Formula  Symmetry  System  Functional  Remark  Theoretical E_gap [eV]  experimental value
SnGeSb4Te8  -  sheet, +1.6% uniaxial strain in its plane, at right angles to a shortest lattice vector, other dimensions held  DFT-PBE  doubtful: the gap is so narrow that the bands may be crossed or inverted  0.09  -
gamma-InSe  R3m  +1.6% uniaxial strain along [11-20], other dimensions held  PBE+D3(BJ)  -  0.19  unstrained InSe (rhombohedral, R3m): band gap 1.32 eV (indirect)
Al₃TaO₇  Cmmm  -  DFT-PBEsol  -  1.26  -
Mg₃SSeTe  P3m1  +0.5% [112̄0] uniaxial strain  HSE06@PBE  -  2.15  -
TiO₂  P2₁/c  lattice parameters set to HfO₂ values  DFT-HSE06  doubtful: a control may not isolate what it is meant to, or may not be quite as described  4.15  unstrained TiO2 (anatase, I41/amd): band gap 3.2 eV
AgCl  P6₃mc  -  HSEsol  -  2.50  AgCl (Fm-3m): band gap 3.25 eV
ordered GeSe₀.₅Te₀.₅  P2₁/m  -  HSE06@PBE  -  0.51  -
LiGaS₂  P3̄m1  +3% biaxial strain in (0001), no Poisson relaxation  DFT-HSE06  -  2.41  unstrained LiGaS2 (Pna21): band gap 4.15 eV
TaMo₅  P2/m  +1.5% [010] uniaxial strain  DFT-PBE  -  0.00  -
ordered Sn₀.₁₂₅Si₀.₈₇₅  Pm  -  SCAN  -  0.37  -
WMoS₂Se₂  P3m1  -  GW (G₀W₀@PBE)  -  1.16  WMoS2Se2 (alloy, P63/mmc): optical gap 1.74 eV (nanostructure, UV-Vis absorbance)
MnSb₂F₁₂  -  nanosheet, -0.75% in-plane uniaxial strain perpendicular to the shortest lattice vector  HSE03  -  4.36  -
FeCo₂Pd  P4mm  +2.4% biaxial strain parallel to (110)  DFT-PBEsol  -  0.00  -
Ti₂Ga₂SnGe  P4mm  +1% [110] uniaxial strain  DFT-PBEsol  -  0.00  -
MnBC  P6̄m2  -  DFT-PBEsol  -  0.00  -
Cr3Hf2ZrN6  Amm2  -  DFT-PBE  -  0.00  -
V₄Pd₂AlBi  Cm  lattice parameters set to Mn₄Pd₂AlBi values  DFT-PBEsol  -  0.00  -
RbYOTe  Pmm2  -  DFT-PBE  doubtful: the gap is so narrow that the bands may be crossed or inverted  0.03  -
ordered Hf₀.₅Ti₀.₅N  P6̄m2  -2% biaxial strain parallel to (101̄0)  DFT-PBE  -  0.00  -
KBBF (KBe₂BO₃F₂)  -  -  HSE06@PBE  -  7.78  optical gap 9.7 eV (7 K, lowest)
NaSn  P4/mmm  -  revPBE  -  0.00  -
MgScAlO₄  R3m  -0.8% [112̄0] uniaxial strain  LAK  -  5.29  -
ZnFe₂HfO₆  R3  [0001]–[112̄0] shear strain: +2.25%  PBE0  -  4.40  -
PbHfO₂S  P4/mmm  at a pressure of 7.5 GPa  HSE06@PBE  -  1.86  -